Computed values

AlHfRe3Sc (P63mc, No. 186) by r²SCAN → volume per atom 16.9 Å³/atom
TlHfO(AsO4) (Pna21) by r²SCAN → formation enthalpy -2.24 eV/atom
Ca2O9Ti5 (Pmm2, No. 25) by r2SCAN+U → total magnetic moment per atom 0.00 μ_B/atom
Cu2HgSnTe4 (I-42m) by r²SCAN → formation enthalpy -0.19 eV/atom
IrSiTe (Fdd2, No. 43) by r2SCAN+rVV10 → shear modulus 96 GPa, E-modulus 238 GPa
BiF7OTe (P-1, No. 2) by HSE06 → computed bandgap 5.24 eV
CdCu2Ge4S10 (I-42d, No. 122), (112)-oriented surface by r²SCAN → surface energy 0.52 J m-2
B8Cu16Ga6S32TiZn (P-4, No. 81) by r2SCANh → computed band gap with SOC 1.16 eV, density ρ 4.24 g/cc, decomposition energy ΔEd (compound minus competing phases) 17 meV atom⁻¹
pyrite-type magnesium ditelluride by HSEsol → computed bandgap 1.79 eV
delta-tungsten mononitride (P-6m2, No. 187), (10-10)-oriented surface by r²SCAN → surface energy 1.54 J m-2
K2NbO6Ta (P4/mmm, No. 123) by HSE06 → computed smallest direct gap 3.36 eV, computed band gap with SOC 2.91 eV, density ρ 5.89 g/cc, decomposition energy ΔEd (compound minus competing phases) 7 meV atom⁻¹ [lab value: KTa0.5Nb0.5O3 (alloy): band gap 3.6 eV]
Ce5Cu2Th2O16 (Fddd) by r2SCAN+U → incompressibility 177 GPa
LuNi (Cmcm, No. 63) by r²SCAN → computed bandgap 0.00 eV
K3SnPo3 (P21/c) by r2SCAN+rVV10 → density ρ 4.89 g/cc, decomposition energy ΔEd (compound minus competing phases) -39 meV atom⁻¹, cohesive energy per atom 2.76 eV/atom
LiAlC (F-43m) by PBE0 → computed bandgap 2.22 eV
Lu2O2(CO3) (lutetium oxycarbonate) (C2/c, No. 15), (11-2)-oriented surface by r²SCAN → ionization energy 6.47 eV
GaPd3Sc2 (P-3m1, No. 164) by r²SCAN → shear modulus 17 GPa, E-modulus 49 GPa
B6Co23 (Fm-3m, No. 225) by r²SCAN → volume per atom 9.6 Å³/atom [lab value: volume 9.87 Å³/atom (diffraction)]
Mo2Ni3Si (P63/mmc), (0001) surface by RPBE → RPBE ΔE_ads(*N) -0.60 eV, RPBE ΔE_ads(*O) -0.74 eV, ΔE_N* − ΔE_O* (RPBE) 0.13 eV
Ge3Th5 (P63/mcm, No. 193) by r²SCAN → incompressibility 84 GPa
Ta2WCu (P4/nmm) by r²SCAN → total magnetic moment per atom 0.00 μ_B/atom
As2HfMg (P-3m1, No. 164) by r²SCAN → density ρ 7.10 g/cc, decomposition energy ΔEd (compound minus competing phases) -46 meV atom⁻¹, cohesive energy per atom 4.42 eV/atom, DOS at EF 0.18 per eV per atom
GaO32Ti15 (Cm, No. 8) by r2SCAN+U (remark: the magnetic order is undecided) → total magnetic moment per atom 0.02 μ_B/atom
CsO6Te2 (R-3m, No. 166), (10-11)-oriented surface by r²SCAN → surface energy 0.60 J m-2
Ge4SeTe3 (R3m, No. 160) by r2SCAN+rVV10 → formation enthalpy -0.06 eV/atom
BeO2Zn (Pna21, No. 33) by r²SCAN → total magnetic moment per atom 0.00 μ_B/atom
Co2O3 (Cm) by r2SCAN+U+rVV10 → total magnetic moment per atom 0.00 μ_B/atom
BMoNi (Pnma, No. 62), (101)-oriented surface, no spin by r²SCAN → surface energy 3.30 J m-2
Cs2Cu3Se4 (Fmmm) by r²SCAN → formation enthalpy -0.59 eV/atom
Cl2Hg3O2 (P21/c, No. 14) by r2SCAN+rVV10 → total magnetic moment per atom 0.00 μ_B/atom
Al2BeN4Si (Pmn21, No. 31) by r²SCAN → computed smallest direct gap 5.71 eV
Ba4InC6H4 (P-3m1) by r2SCAN+rVV10 → density ρ 4.25 g/cc, decomposition energy ΔEd (compound minus competing phases) 74 meV atom⁻¹, cohesive energy per atom 4.82 eV/atom, DOS at EF 0.30 per eV per atom